Calculated properties

According to PBEsol, harmonic, PtPaGe (space group P6̄m2) has a lowest optical phonon at Γ (negative if imaginary) by PBEsol of -86 cm⁻¹, a highest phonon at Γ without the LO shift by PBEsol of 246 cm⁻¹, a lowest phonon among the waves that double the cell (negative if imaginary) by PBEsol of -40 cm⁻¹, a most imaginary phonon (negative, or 0 if there is none) by PBEsol of -86 cm⁻¹ and a top of the phonon spectrum by PBEsol of 262 cm⁻¹.

At the PBEsol, harmonic level, Sn₃RhRb (space group P6₃/mmc) shows a lowest optical phonon at Γ (negative if imaginary) by PBEsol of 61 cm⁻¹, a highest phonon at Γ without the LO shift by PBEsol of 219 cm⁻¹, a lowest phonon among the waves that double the cell (negative if imaginary) by PBEsol of 17 cm⁻¹, a most imaginary phonon (negative, or 0 if there is none) by PBEsol of 0 cm⁻¹, a top of the phonon spectrum by PBEsol of 220 cm⁻¹ and a mean phonon frequency by PBEsol of 112 cm⁻¹.

According to PBEsol, harmonic, TaTl₃S₄ (space group I4̄3m) (element: Tl) has a lowest optical phonon at Γ (negative if imaginary) by PBEsol of 28 cm⁻¹, a highest phonon at Γ without the LO shift by PBEsol of 421 cm⁻¹, a lowest phonon among the waves that double the cell (negative if imaginary) by PBEsol of -8 cm⁻¹, a most imaginary phonon (negative, or 0 if there is none) by PBEsol of -8 cm⁻¹ and a top of the phonon spectrum by PBEsol of 423 cm⁻¹.

At the PBEsol, harmonic level, Al₃Hf₂C₄ (space group P6₃/mmc) shows a lowest optical phonon at Γ (negative if imaginary) by PBEsol of 54 cm⁻¹, a highest phonon at Γ without the LO shift by PBEsol of 812 cm⁻¹, a lowest phonon among the waves that double the cell (negative if imaginary) by PBEsol of -34 cm⁻¹, a most imaginary phonon (negative, or 0 if there is none) by PBEsol of -55 cm⁻¹ and a top of the phonon spectrum by PBEsol of 843 cm⁻¹.

According to PBEsol, harmonic, NaGaH3 (space group C2/m) has a lowest optical phonon at Γ (negative if imaginary) by PBEsol of 39 cm⁻¹, a highest phonon at Γ without the LO shift by PBEsol of 1756 cm⁻¹, a lowest phonon among the waves that double the cell (negative if imaginary) by PBEsol of 44 cm⁻¹, a most imaginary phonon (negative, or 0 if there is none) by PBEsol of 0 cm⁻¹, a top of the phonon spectrum by PBEsol of 1774 cm⁻¹ and a mean phonon frequency by PBEsol of 636 cm⁻¹.

At the PBEsol, harmonic level, rhombohedral BaTiO3 (space group R3m) shows a lowest optical phonon at Γ (negative if imaginary) by PBEsol of 164 cm⁻¹, a highest phonon at Γ without the LO shift by PBEsol of 517 cm⁻¹, a lowest phonon among the waves that double the cell (negative if imaginary) by PBEsol of 101 cm⁻¹, a most imaginary phonon (negative, or 0 if there is none) by PBEsol of 0 cm⁻¹, a top of the phonon spectrum by PBEsol of 769 cm⁻¹ and a mean phonon frequency by PBEsol of 312 cm⁻¹. In the lab, BaTiO3 (R3m) shows a highest zone-centre phonon of 522 cm⁻¹ (single crystal, Raman scattering).

According to PBEsol, harmonic, InIr₂Er (space group Fm3̄m) has a lowest optical phonon at Γ (negative if imaginary) by PBEsol of 125 cm⁻¹, a highest phonon at Γ without the LO shift by PBEsol of 162 cm⁻¹, a lowest phonon among the waves that double the cell (negative if imaginary) by PBEsol of 66 cm⁻¹, a most imaginary phonon (negative, or 0 if there is none) by PBEsol of 0 cm⁻¹, a top of the phonon spectrum by PBEsol of 194 cm⁻¹ and a mean phonon frequency by PBEsol of 125 cm⁻¹.

According to PBEsol, harmonic, Tl2ThF6 (space group P-62m) has a lowest optical phonon at Γ (negative if imaginary) by PBEsol of 18 cm⁻¹, a highest phonon at Γ without the LO shift by PBEsol of 438 cm⁻¹, a lowest phonon among the waves that double the cell (negative if imaginary) by PBEsol of 19 cm⁻¹, a most imaginary phonon (negative, or 0 if there is none) by PBEsol of 0 cm⁻¹, a top of the phonon spectrum by PBEsol of 448 cm⁻¹ and a mean phonon frequency by PBEsol of 179 cm⁻¹.

According to PBEsol, harmonic, ReHfNaH₆ (space group F4̄3m) has a lowest optical phonon at Γ (negative if imaginary) by PBEsol of 131 cm⁻¹, a highest phonon at Γ without the LO shift by PBEsol of 1911 cm⁻¹, a lowest phonon among the waves that double the cell (negative if imaginary) by PBEsol of 87 cm⁻¹, a most imaginary phonon (negative, or 0 if there is none) by PBEsol of 0 cm⁻¹, a top of the phonon spectrum by PBEsol of 1912 cm⁻¹ and a mean phonon frequency by PBEsol of 749 cm⁻¹.

According to PBEsol, harmonic, MgPb₂F₆ (space group I4/mmm) has a lowest optical phonon at Γ (negative if imaginary) by PBEsol of -53 cm⁻¹, a highest phonon at Γ without the LO shift by PBEsol of 551 cm⁻¹, a lowest phonon among the waves that double the cell (negative if imaginary) by PBEsol of -97 cm⁻¹, a most imaginary phonon (negative, or 0 if there is none) by PBEsol of -98 cm⁻¹ and a top of the phonon spectrum by PBEsol of 577 cm⁻¹.

At the PBEsol, harmonic level, Ti₂Zr₂SbAs (space group I4mm) shows a lowest optical phonon at Γ (negative if imaginary) by PBEsol of 101 cm⁻¹, a highest phonon at Γ without the LO shift by PBEsol of 326 cm⁻¹, a lowest phonon among the waves that double the cell (negative if imaginary) by PBEsol of 50 cm⁻¹, a most imaginary phonon (negative, or 0 if there is none) by PBEsol of 0 cm⁻¹, a top of the phonon spectrum by PBEsol of 329 cm⁻¹ and a mean phonon frequency by PBEsol of 189 cm⁻¹.

At the PBEsol, harmonic level, ZnCa (space group Cmcm) shows a lowest optical phonon at Γ (negative if imaginary) by PBEsol of 106 cm⁻¹, a highest phonon at Γ without the LO shift by PBEsol of 187 cm⁻¹, a lowest phonon among the waves that double the cell (negative if imaginary) by PBEsol of 54 cm⁻¹, a most imaginary phonon (negative, or 0 if there is none) by PBEsol of 0 cm⁻¹, a top of the phonon spectrum by PBEsol of 187 cm⁻¹ and a mean phonon frequency by PBEsol of 122 cm⁻¹.

At the PBEsol, harmonic level, BaCa(CO3)2 (space group R-3) shows a lowest optical phonon at Γ (negative if imaginary) by PBEsol of -55 cm⁻¹, a highest phonon at Γ without the LO shift by PBEsol of 1429 cm⁻¹, a lowest phonon among the waves that double the cell (negative if imaginary) by PBEsol of -63 cm⁻¹, a most imaginary phonon (negative, or 0 if there is none) by PBEsol of -63 cm⁻¹ and a top of the phonon spectrum by PBEsol of 1528 cm⁻¹. In experiments on BaCa(CO3)2 (P21/m), the highest zone-centre phonon is 1511 cm⁻¹ (295 K, Raman scattering).

According to PBEsol, harmonic, ThNa₂TeO₆ (space group P2₁) (element: Th) has a lowest optical phonon at Γ (negative if imaginary) by PBEsol of 81 cm⁻¹, a highest phonon at Γ without the LO shift by PBEsol of 761 cm⁻¹, a lowest phonon among the waves that double the cell (negative if imaginary) by PBEsol of 36 cm⁻¹, a most imaginary phonon (negative, or 0 if there is none) by PBEsol of 0 cm⁻¹, a top of the phonon spectrum by PBEsol of 788 cm⁻¹ and a mean phonon frequency by PBEsol of 318 cm⁻¹.

According to PBEsol, harmonic, BaNa₄O₃ (space group I4̄m2) has a lowest optical phonon at Γ (negative if imaginary) by PBEsol of 67 cm⁻¹, a highest phonon at Γ without the LO shift by PBEsol of 414 cm⁻¹, a lowest phonon among the waves that double the cell (negative if imaginary) by PBEsol of 31 cm⁻¹, a most imaginary phonon (negative, or 0 if there is none) by PBEsol of 0 cm⁻¹, a top of the phonon spectrum by PBEsol of 434 cm⁻¹ and a mean phonon frequency by PBEsol of 221 cm⁻¹.

At the PBEsol, harmonic level, CaLiBO₃ (space group P6̄2m) shows a lowest optical phonon at Γ (negative if imaginary) by PBEsol of -86 cm⁻¹, a highest phonon at Γ without the LO shift by PBEsol of 1337 cm⁻¹, a lowest phonon among the waves that double the cell (negative if imaginary) by PBEsol of 20 cm⁻¹, a most imaginary phonon (negative, or 0 if there is none) by PBEsol of -86 cm⁻¹ and a top of the phonon spectrum by PBEsol of 1360 cm⁻¹.